DFT results

According to r²SCAN+U+rVV10, Cs₅Co₂O₆Br₂ [No. 6] has a volume per atom of 27 Å3/atom.
At the r2SCAN level, NbSeBr [P-1] (no spin) shows a volume per atom of 26 Å3/atom.
At the r²SCAN+rVV10 level, SrCa₂Tl [No. 82] shows a volume per atom of 38 Å3/atom.
At the r²SCAN+U level, FePtO₃(OH) [No. 4] shows a volume per atom of 9 Å3/atom.
According to r2SCAN, Mg₂ScRuO₆ [No. 146] has a volume per atom of 11 Å3/atom.
At the r²SCAN+rVV10 level, Rb₂PdI₄ [No. 123] shows a volume per atom of 44 Å3/atom.
According to r²SCAN+rVV10, FeIBrF [No. 115] has a volume per atom of 24 Å3/atom.
According to r2SCAN, TaWB₆ [No. 194] has a volume per atom of 9 Å3/atom.
At the r²SCAN+rVV10 level, As2O3 [Fdd2] shows a volume per atom of 16 Å3/atom. When As2O3 (P21/c) is measured, the volume is 15.74 Å³/atom (diffraction).
According to rev-vdW-DF2, Ba₂Cu₃O₄Br₂ [No. 139] has a volume per atom of 21 Å3/atom. In experiments on Ba2Cu3O4Br2 (I4/mmm), the volume is 20.31 Å³/atom (diffraction).
At the r2SCAN level, RbCuC₂ [No. 131] shows a volume per atom of 25 Å3/atom. As measured, it has a volume of 25.13 Å³/atom (diffraction).
According to r2SCAN, Y₂GeS₄ [No. 227] has a volume per atom of 26 Å3/atom.
At the PBE level, CePd₃Ga₂ [No. 191] shows a volume per atom of 18 Å3/atom.
At the r2SCAN level, SrCd₂ [No. 74] shows a volume per atom of 29 Å3/atom. When it is measured, the volume is 28.46 Å³/atom (diffraction).
At the r2SCAN level, anhydrous zinc sulfate [No. 114] (nonmagnetic calculation) shows a volume per atom of 18 Å3/atom. As measured, ZnSO4 (Pnma) has a volume of 11.48 Å³/atom (diffraction).
At the r2SCAN level, monoclinic Cu₂SiS₃ shows a volume per atom of 17 Å3/atom.
At the r2SCAN level, CaScPd6Ge [P21/m] shows a volume per atom of 17 Å3/atom.
At the r2SCAN level, KLuSe₂ [No. 166] shows a volume per atom of 28 Å3/atom.
According to r2SCAN, TlLu(SeO₄)₂ [No. 164] has a volume per atom of 18 Å3/atom.
At the r2SCAN level, ScCuZnP₂ [No. 164] shows a volume per atom of 16 Å3/atom.
At the r²SCAN+rVV10 level, Tl₂PtSe₂ [No. 65] shows a volume per atom of 26 Å3/atom.
At the HSEsol level, HeZnTe [No. 216] shows a volume per atom of 20 Å3/atom.
According to r²SCAN+rVV10, VNi8Ga [P4/m] has a volume per atom of 11 Å3/atom.
At the r2SCAN level, Nb₂Mo₂O₁₁ [No. 44] shows a volume per atom of 13 Å3/atom.
At the r2SCAN level, L21 HoAg₂In shows a volume per atom of 21 Å3/atom. As measured, it has a volume of 20.47 Å³/atom (diffraction).
At the r2SCAN level, sodium carbide [No. 12] shows a volume per atom of 18 Å3/atom. As measured, Na2C2 (I41/acd) has a volume of 18.12 Å³/atom (diffraction).
At the r²SCAN+rVV10 level, PbPtS₃ [No. 62] shows a volume per atom of 21 Å3/atom.
According to r2SCAN, KRe₃O₂N₄ [No. 38] has a volume per atom of 14 Å3/atom.
According to r2SCAN, BeB₂O₄ [No. 7] has a volume per atom of 7 Å3/atom.
According to r2SCAN, KNi₃CoO₈ [No. 166] (nonmagnetic calculation) has a volume per atom of 13 Å3/atom.
According to r²SCAN+D4, lutetium(III) iodide [No. 148] has a volume per atom of 42 Å3/atom.
According to r2SCAN, V₃BeN [No. 63] has a volume per atom of 10 Å3/atom.